Pb2O(CO3) (P212121): calculated and measured properties

Volume: calculated: r2SCAN meta-GGA 16.09 Å³/atom; r2SCAN+rVV10 15.14 Å³/atom | expt.: 15.43 Å³/atom (diffraction)
Formation energy: calculated: r2SCAN meta-GGA -1.441 eV/atom; r2SCAN+rVV10 -1.475 eV/atom | expt.: -920.5 kJ/mol, or -1.363 eV/atom (formation enthalpy, 298 K)